At the DFT (r2SCAN) level, chalcopyrite silver thiogallate shows a lattice parameter a of 5.749 angstrom, a cell parameter along the c axis of 10.40 angstrom, a crystal density of 4.670 g/cm3 and a mean distance to the closest neighbouring atom of 2.353 angstrom. In experiments on it, a = 5.74, c = 10.26 Å (powder XRD) and the density is 4.702 g/cm³ (298 K).

At the PET-MAD-S 1.6 (machine-learned potential) level, Hf₃ZrO₈ (space group P4̄2m) ((001) in-plane biaxial strain of +2%) shows a mean atomic volume of 11.5 Å³ per atom.